Sc3PdPt2Sn3 (space group P-62m) | PET-OMAD-S (machine-learned potential) | shear modulus (Hill average) 52.78 GPa | Young's modulus (Hill average) 138.2 GPa | elastic constant C11 207.6 GPa | elastic constant C12 88.44 GPa | elastic constant C13 98.20 GPa | elastic constant C33 128.8 GPa
Zr2Rh2Ag (space group P4/mbm) | DFT-PBEsol | shear modulus (Hill average) 53.31 GPa | Young's modulus (Hill average) 143.8 GPa | elastic constant C11 213.8 GPa | elastic constant C12 137.0 GPa | elastic constant C13 125.9 GPa | elastic constant C33 227.2 GPa
ZnSi2O5 (space group Cmcm) | MACE-MPA-0+D3(BJ) (machine-learned potential) | shear modulus (Hill average) 77.89 GPa | Young's modulus (Hill average) 205.0 GPa | Poisson's ratio (Hill average) 0.316 | longitudinal speed of sound in a polycrystal 8.207 km/s | transverse speed of sound in a polycrystal 4.258 km/s | elastic Debye temperature 664.5 K
Al5InP2As3Sb (space group Pmm2) | PET-OMAD-S (machine-learned potential) | shear modulus (Hill average) 33.31 GPa | Young's modulus (Hill average) 85.52 GPa | highest zone-centre vibration of the computed cell 421.3 cm⁻¹ | energy of mixing from In6P2As3Sb and Al6P2As3Sb in the Pmm2 structure 9.736 meV/atom | Poisson's ratio (Hill average) 0.284 | Vickers hardness (empirical estimate) 5.030 GPa
MgY2Te4 (space group C2/m) | PET-OMat-S (machine-learned potential) | shear modulus (Hill average) 16.78 GPa | Young's modulus (Hill average) 42.85 GPa | Poisson's ratio (Hill average) 0.277 | longitudinal speed of sound in a polycrystal 3.248 km/s | transverse speed of sound in a polycrystal 1.804 km/s | elastic Debye temperature 186.9 K
CuGe2P3 (space group Cc) | PET-OMAD-S (machine-learned potential) | shear modulus (Hill average) 42.45 GPa | Young's modulus (Hill average) 109.5 GPa | Poisson's ratio (Hill average) 0.290 | longitudinal speed of sound in a polycrystal 5.705 km/s | transverse speed of sound in a polycrystal 3.104 km/s | elastic Debye temperature 386.7 K; vs experiment: CuGe2P3 (phase not stated): Debye temperature 429 K (from elastic constants)
PdNi4 (space group I4/mmm) | MEAM (force field) | shear modulus (Hill average) 81.17 GPa | Young's modulus (Hill average) 212.8 GPa | elastic constant C11 325.7 GPa | elastic constant C12 97.23 GPa | elastic constant C13 150.0 GPa | elastic constant C33 242.2 GPa
Pd3PtCu4 (space group Im-3m) | DFT-PBEsol | shear modulus (Hill average) 49.95 GPa | Young's modulus (Hill average) 138.1 GPa | highest zone-centre vibration of the computed cell 245.7 cm⁻¹ | energy of mixing from PdCu and PtCu in the Pm-3m structure -8.366 meV/atom | Poisson's ratio (Hill average) 0.382
Mg2TeCl2 (space group R-3m) | MACE-MPA-0+D3(BJ) (machine-learned potential) | shear modulus (Hill average) 10.57 GPa | Young's modulus (Hill average) 26.40 GPa | elastic constant C11 54.04 GPa | elastic constant C12 14.94 GPa | elastic constant C13 6.35 GPa | elastic constant C33 18.52 GPa
HfWC (space group P31m) | PET-OMAD-S (machine-learned potential) | shear modulus (Hill average) 131.1 GPa | Young's modulus (Hill average) 333.2 GPa | elastic constant C11 406.1 GPa | elastic constant C12 144.3 GPa | elastic constant C13 168.6 GPa | elastic constant C33 412.7 GPa
ZnCd3Hg6S4Te6 (space group Pm) | Stillinger-Weber (force field) | shear modulus (Hill average) 19.18 GPa | Young's modulus (Hill average) 50.99 GPa | highest zone-centre vibration of the computed cell 399.3 cm⁻¹ | energy of mixing from Cd2Hg3S2Te3 and Zn2Hg3S2Te3 in the R3m structure -6.578 meV/atom | Poisson's ratio (Hill average) 0.329 | longitudinal speed of sound in a polycrystal 3.266 km/s
Ca2Pd6Sb (space group C2/m) | PET-MAD-S 1.6 (machine-learned potential) | shear modulus (Hill average) 29.83 GPa | Young's modulus (Hill average) 81.58 GPa | Poisson's ratio (Hill average) 0.368 | longitudinal speed of sound in a polycrystal 4.193 km/s | transverse speed of sound in a polycrystal 1.918 km/s | elastic Debye temperature 240.7 K
L10 FeNi (space group P4/mmm) | MACE-MPA-0 (machine-learned potential) | shear modulus (Hill average) 86.87 GPa | Young's modulus (Hill average) 224.4 GPa | Poisson's ratio (Hill average) 0.292 | longitudinal speed of sound in a polycrystal 5.946 km/s | transverse speed of sound in a polycrystal 3.225 km/s | elastic Debye temperature 476.2 K; vs experiment: FeNi (alloy, Fm-3m): Debye temperature 419 K (from elastic constants, from low-temperature single-crystal elastic constants)
SrSbO2Cl (space group Cmcm) | DFT (LDA) | shear modulus (Hill average) 31.63 GPa | Young's modulus (Hill average) 81.28 GPa | Poisson's ratio (Hill average) 0.285 | longitudinal speed of sound in a polycrystal 4.524 km/s | transverse speed of sound in a polycrystal 2.480 km/s
TaRu2Ge (space group I4/mmm) | PET-OMAD-S (machine-learned potential) | shear modulus (Hill average) 88.79 GPa | Young's modulus (Hill average) 237.8 GPa | elastic constant C11 324.8 GPa | elastic constant C12 234.3 GPa | elastic constant C13 183.3 GPa | elastic constant C33 370.6 GPa
Li2RaSnSe4 (space group I-42m) | PET-MAD-S 1.6 (machine-learned potential) | shear modulus (Hill average) 14.32 GPa | Young's modulus (Hill average) 38.03 GPa | elastic constant C11 57.02 GPa | elastic constant C12 26.95 GPa | elastic constant C13 28.84 GPa | elastic constant C33 48.44 GPa
BaPdO3 (space group C2/m) | MACE-MPA-0+D3(BJ) (machine-learned potential) | shear modulus (Hill average) 27.29 GPa | Young's modulus (Hill average) 72.37 GPa | Poisson's ratio (Hill average) 0.326 | longitudinal speed of sound in a polycrystal 4.055 km/s | transverse speed of sound in a polycrystal 2.061 km/s | elastic Debye temperature 278.4 K
LaYSc2Zn2In2 (space group P-4m2) | PET-OMat-S (machine-learned potential) | shear modulus (Hill average) 25.26 GPa | Young's modulus (Hill average) 66.07 GPa | highest zone-centre vibration of the computed cell 195.0 cm⁻¹ | Poisson's ratio (Hill average) 0.307 | longitudinal speed of sound in a polycrystal 3.956 km/s | transverse speed of sound in a polycrystal 2.086 km/s
MgGa2 (space group I4/mmm) | PET-OMat-S (machine-learned potential) | shear modulus (Hill average) 4.89 GPa | Young's modulus (Hill average) 14.10 GPa | elastic constant C11 51.71 GPa | elastic constant C12 28.14 GPa | elastic constant C13 40.76 GPa | elastic constant C33 57.95 GPa
KRb3AuBr2Cl (space group Pm) | PET-OMAD-S (machine-learned potential) | shear modulus (Hill average) 7.12 GPa | Young's modulus (Hill average) 18.19 GPa | highest zone-centre vibration of the computed cell 115.6 cm⁻¹ | energy of mixing from Rb4AuBr2Cl and K4AuBr2Cl in the P2/m structure 3.240 meV/atom | Poisson's ratio (Hill average) 0.278 | longitudinal speed of sound in a polycrystal 2.477 km/s
europium hydride chloride (space group P4/nmm) | vdW-DF2 | shear modulus (Hill average) 24.32 GPa | Young's modulus (Hill average) 61.25 GPa | elastic constant C11 76.06 GPa | elastic constant C12 25.03 GPa | elastic constant C13 30.37 GPa | elastic constant C33 59.38 GPa
GaAlNP (space group Pmc21) | MACE-MPA-0 (machine-learned potential) | shear modulus (Hill average) 43.84 GPa | Young's modulus (Hill average) 113.8 GPa | Poisson's ratio (Hill average) 0.297 | Vickers hardness (empirical estimate) 6.620 GPa | longitudinal speed of sound in a polycrystal 6.319 km/s | transverse speed of sound in a polycrystal 3.393 km/s
NiCu2Al (space group I4/mmm) | MACE-MPA-0 (machine-learned potential) | shear modulus (Hill average) 48.49 GPa | Young's modulus (Hill average) 130.5 GPa | elastic constant C11 169.8 GPa | elastic constant C12 152.8 GPa | elastic constant C13 112.0 GPa | elastic constant C33 179.8 GPa
Fe5Sb4 (space group I4/m) | SevenNet-l3i5 (machine-learned potential) (remark: doubtful: it relaxed to a cell whose proportions differ from the given one's by over 8%) | shear modulus (Hill average) 22.67 GPa | Young's modulus (Hill average) 60.74 GPa | elastic constant C11 97.31 GPa | elastic constant C12 73.98 GPa | elastic constant C13 45.79 GPa | elastic constant C33 68.67 GPa